Compound & Space group & Case & Method & Remark & Result & experiment \\
\hline
rhombohedral CdMg$_{2}$S$_{2}$Se & R3m, rhombohedral & at 4 GPa & GW (G0W0 from r²SCAN) & - & calculated E$_{gap}$ 3.2 eV & - \\
NiAs-type MgTe & - & +0.5% isotropic strain within the (0001) plane & GGA-PBEsol & without LO-TO splitting & ω$_{max}$(Γ) 305 cm⁻¹ & - \\
chalcopyrite CuBSe$_{2}$ & I-42d, tetragonal & +1.5% isotropic strain within the (001) plane & r²SCAN & without LO-TO splitting & ω$_{max}$(Γ) 573 cm⁻¹ & - \\
tetragonal LuScAs$_{2}$O$_{8}$ & I-4m2, tetragonal & - & MACE-MPA-0 (machine-learned potential) & - & atomic volume 13 Å³/atom & - \\
orthorhombic Cd$_{3}$Zn$_{2}$Se$_{2}$Te$_{3}$ & Imm2, orthorhombic & -1% isotropic strain within the (010) plane & HSE12+SOC & - & calculated E$_{gap}$ 1.5 eV & - \\
cubic Ba$_{2}$InPO$_{6}$ & Fm-3m, cubic & - & GGA-PBEsol & - & calculated E$_{gap}$ 0.6 eV & - \\
monoclinic AgPt$_{5}$ & C2/m, monoclinic & - & HSE & - & atomic volume 15 Å³/atom & - \\
ceria (CeO2) & Fm-3m & +1.5% biaxial strain in the (111) plane & GGA-PBEsol & - & energy difference ΔE with respect to the unstrained lattice 4.073 meV atom⁻¹; avg. in-plane stress (+ = tension) 3.518 GPa & - \\
rhombohedral SrCu$_{4}$As$_{2}$ & R-3m, rhombohedral & - & LDA & - & atomic volume 16 Å³/atom & volume = 17.08 Å³/atom (diffraction) \\
trigonal LaPtI & P-3m1, trigonal & - & vdW-DF3-opt1 & - & atomic volume 32 Å³/atom & - \\
tetragonal Ca$_{2}$CuNiGe$_{2}$ & P-4m2, tetragonal & - & HSE & - & DOS near E$_{F}$ (about ±0.2 eV) 0.394 states/eV per atom; arithmetic mean of the Voigt and Reuss shear moduli 38.26 GPa; polycrystalline Young's modulus (Hill) 95.00 GPa; elastic modulus C$_{11}$ 135.8 GPa; elastic modulus C$_{12}$ 20.18 GPa; elastic modulus C$_{13}$ 37.35 GPa & - \\
h-BN & - & -1.2% isotropic strain within the (0001) plane & HSE & - & calculated minimum vertical band gap 6.080 eV & BN (hexagonal (h-BN), P63/mmc): smallest direct gap = 6.45 eV (film, doped, 300 K, photocurrent excitation spectroscopy) \\
rhombohedral ordered Sn$_{0.6}$Si$_{0.3}$Ge$_{0.1}$ & R3m, rhombohedral & at 3 GPa & r²SCAN & without LO-TO splitting & ω$_{max}$(Γ) 382 cm⁻¹ & - \\
Ta4Nb4MnFe & Cmmm & +1.6% uniaxial strain along [010] & HSE & doubtful & energy difference ΔE with respect to the unstrained lattice 3.163 meV atom⁻¹ & - \\
ScLiSTe & R-3m & - & PET-OMat-S (machine-learned potential) & without LO-TO splitting & ω$_{max}$(Γ) 322 cm⁻¹ & - \\
MgCdInBi & Pmmm & -2.4% uniaxial strain along [001] & mBEEF & - & DOS near E$_{F}$ (about ±0.2 eV) 0.378 states/eV per atom; mean Fermi speed 9.793 10⁵ m/s & - \\
Ga3AlNAs3 & Pmm2 & - & HSE & - & atomic volume 19 Å³/atom & - \\
orthorhombic Bi$_{2}$OSe$_{2}$ & Cmc2$_{1}$, orthorhombic & - & vdW-DF2 & - & reciprocal of the direction-averaged inverse hole effective mass 0.800 m_e & - \\
Br$_{6}$Fr$_{2}$KY & Fm-3m & - & r²SCAN+SOC & - & atomic volume 41 Å³/atom & - \\
SrTiIrIn & F-43m & - & N12 & - & E$_{f}$ 0.0 eV per atom & - \\
monoclinic Rb$_{2}$TiF$_{4}$Cl$_{2}$ & C2/m, monoclinic & - & TM & - & E$_{f}$ -2.9 eV per atom & - \\
rhombohedral Ag$_{8}$SF$_{6}$ & R-3, rhombohedral & +1% isotropic strain within the (10-10) plane & r²SCAN & - & atomic volume 16 Å³/atom & - \\
Sc6AlN7 & Immm & -1.6% biaxial strain in the (001) plane & r²SCAN+rVV10 & - & calculated E$_{gap}$ 0.4 eV & - \\
MgGePAs & I212121 & on the lattice of MgSnPAs & r²SCAN & doubtful & average electronic part of the relative permittivity 10.28; isotropically averaged refractive index n(λ → ∞) 3.205 & - \\
rhombohedral AlSiSe & R-3m, rhombohedral & - & HSE & - & calculated E$_{gap}$ 1.8 eV & - \\
rhombohedral Cs$_{2}$TaNbO$_{6}$ & R3m, rhombohedral & - & r²SCAN & - & calculated E$_{gap}$ 3.5 eV & - \\
orthorhombic GaOCl & Pmmn, orthorhombic & - & G0W0+BSE & - & E$_{b}$ (lowest direct exciton) 0.691 eV; refractive index n at 589 nm with electron-hole interaction 1.901 & - \\
hexagonal TaAs$_{2}$ & P6$_{2}$22, hexagonal & - & HSE & - & DOS near E$_{F}$ (about ±0.4 eV) 0.434 states/eV per atom; maximum zone-centre vibrational frequency of the computational cell 221.0 cm⁻¹ & - \\
tetragonal HfSn$_{2}$ & I4/mmm, tetragonal & - & HSE & doubtful: it includes the strain energy of another functional's geometry & E$_{f}$ -0.2 eV per atom & - \\
CuGa2AsS2 & I-4m2 & - & r²SCAN & - & lattice constant a 3.842 Å; c 16.24 Å; theoretical density 4.740 g cm⁻³; mean NN distance 2.333 Å; average nearest-neighbor distance around S (CN = 4) 2.322 Å & - \\
L21 HfPd$_{2}$Sn & - & - & BEEF-vdW & without LO-TO splitting & ω$_{max}$(Γ) 140 cm⁻¹ & - \\
ZrVBr6 & P-31m & at 1.5 GPa & r²SCAN+D3(BJ) & - & maximum zone-centre vibrational frequency of the computational cell 284.8 cm⁻¹; largest local spin magnetic moment μ$_{spin}$ 2.484 Bohr magnetons & - \\